Q: What does PBE+D3 give for ErPdBi (F-43m)?
A: The orientation-averaged shear modulus G is 42.0 GPa, the tensile modulus (isotropic) is 109 GPa, the isotropic Poisson's ratio is 0.298, the c$_{11}$ is 142 GPa, the c$_{12}$ is 63.9 GPa and the c$_{13}$ is 63.9 GPa.
As measured, ErPdBi (F-43m) has a Young's modulus of 110 GPa (half-Heusler, polycrystal, PEM).

Task: estimate the GGA-PBEsol result for Ba$_{4}$Ga$_{4}$SnSe$_{12}$ (P-42$_{1}$c, No. 114).
Answer: average volume per atom 28.4 Å3/atom
In experiments on Ba4Ga4SnSe12 (P-421c), the volume is 28.69 Å³/atom (153 K, diffraction).

Task: estimate the B3LYP result for anti-ReO3 copper nitride.
Answer: E$_{form}$ 0.13 eV/atom
Measurements on it find a formation enthalpy of 17.78 kcal/mol (298 K).

Q: What does LAK give for rock-salt potassium chloride (Fm-3m, No. 225) (remark: without LO-TO splitting)?
A: The maximum zone-center phonon frequency (no LO-TO splitting) is 162 cm-1.
Measurements on it find a highest zone-centre phonon of 145.4 cm⁻¹.